We ran HISS on As1 Bi2 S2 (C2/m, #12) and found that its computed direct band gap is 0.963 eV. When a sheet of HfZr3Se8 (R-3m) (1 layer) is calculated with HSE06+D3, the computed direct band gap is 1.178 eV and the hole effective mass (harmonic mean over directions) is 0.195 mₑ. We ran HLE17 on Ag3 P1 Se4(100) (Pmn2$_{1}$, #31) (film thickness 11.8 Å) and found that its computed direct band gap is 1.558 eV. We ran HSE06 on the (001) surface of LiO2 (Pa-3) (9.6 Å film) and found that its computed direct band gap is 1.839 eV. When LiC$_{2}$HO$_{2}$ (P-1, #2) is calculated with HISS, the computed direct band gap is 5.528 eV. We ran r2SCAN on the (11-20) surface of SnGe3S2Se2 (R3m) (3.9 Å film) and found that its computed direct band gap is 1.352 eV. We ran HSE06 on Ge1 O4 Si1(010) (Cmmm, #65) (film thickness 6.1 Å) and found that its computed direct band gap is 4.627 eV. When Al1 Cs1 Se2(110) (Ama2, #40) (film thickness 8.3 Å) is calculated with HSE06, the computed direct band gap is 3.216 eV. When S3 Sb1 Y1(010) (P2$_{1}$/m, #11) (film thickness 10.1 Å) is calculated with HSE06, the computed direct band gap is 2.203 eV. When a free-standing 2D crystal of Hf5 S8 Se2 (C2/m, #12) (layer count 1) is calculated with mTASK, the computed direct band gap is 2.143 eV. When Au1 C2 K1(110) (P4/mmm, #123) (film thickness 9.0 Å) is calculated with HSE12, the computed direct band gap is 3.206 eV. When Ba1 Sn2 Te3(100) (C2/c, #15) (film thickness 14.0 Å) is calculated with PBEsol, the computed direct band gap is 0.855 eV. We ran HSEsol on a (11-20)-oriented slab of As1 I1 Sr2 (thickness ≈ 9 Å, indices referred to the ordered cell) and found that its computed direct band gap is 1.730 eV. We ran r²SCAN+D3(BJ) on Ge1 O6 Pd2 (C2/m, #12) and found that its computed direct band gap is 1.879 eV. When As2 In3 P1(100) (Imm2, #44) (film thickness 6.4 Å) is calculated with r2SCAN, the computed direct band gap is 1.210 eV. In experiments on bulk As2 In3 P1 (alloy, F-43m), the band gap is 0.7 eV (0 K, transmission edge and photoluminescence). When O4 Sc1 Ta1 (Pmn2$_{1}$, #31) is calculated with HSE06, the computed direct band gap is 5.923 eV. We ran HSE12 on Ca1 Cl6 Cs1 Sb1(11-20) (P312, #149) (film thickness 10.5 Å) and found that its computed direct band gap is 4.455 eV. We ran HSE06 on In2 S2 Se1 (C2/c, #15) and found that its computed direct band gap is 1.101 eV. When Al5 N6 Sc1(10-10) (P31m, #157) (film thickness 14.3 Å) is calculated with HISS, the computed direct band gap is 5.076 eV. We ran HISS on Al3 In1 P4 (Cm, #8) and found that its computed direct band gap is 2.883 eV. We ran TASK on a free-standing 2D crystal of At1 Po1 Rh1 (C2/m, #12) (3L) and found that its computed direct band gap is 0.878 eV. We ran HLE16 on Al1 As3 Ga2(010) (Cc, #9) (film thickness 10.4 Å) and found that its computed direct band gap is 1.686 eV. When F6 Mg1 Ra2(100) (I4/mmm, #139) (film thickness 6.1 Å) is calculated with r2SCAN, the computed direct band gap is 6.327 eV. When Pb4 S5 Sn1(110) (I4/m, #87) (film thickness 6.6 Å) is calculated with HISS, the computed direct band gap is 1.619 eV. When the (010) surface of AgBi2O3F (P21/m) (7.1 Å film) is calculated with HSEsol+SOC, the computed direct band gap is 3.416 eV. We ran GW (G0W0@r²SCAN) on a free-standing 2D crystal of Ga4 S2 Se1 Te1 (Pm, #6) (2L) and found that its computed direct band gap is 2.574 eV. We ran HSE06+D3 on Ag1 Ga1 P2 Se6 (P-31c, #163) and found that its computed direct band gap is 1.560 eV. Measurements on Ag1 Ga1 P2 Se6 (α, orthorhombic, Pbca) find a band gap of 2.6 eV. When the (100) surface of CaMgSb (I4/mmm) (4.4 Å film) is calculated with HISS, the computed direct band gap is 0.638 eV. We ran HSE06 on Cd1 Hg1 Se3 Zn1 (Cm, #8) and found that its computed direct band gap is 1.043 eV. When a free-standing 2D crystal of Br2 F1 K1 Sn1 (P2$_{1}$/m, #11) (layer count 1) is calculated with HSE06+D3, the computed direct band gap is 4.102 eV. When Cl6 Pb2 Pd1(001) (P2$_{1}$/c, #14) (film thickness 8.1 Å) is calculated with rev-vdW-DF2, the computed direct band gap is 1.625 eV. We ran HSE12 on Ba1 O1 S1 Zn1(11-20) (P3m1, #156) (film thickness 6.0 Å) and found that its computed direct band gap is 3.913 eV.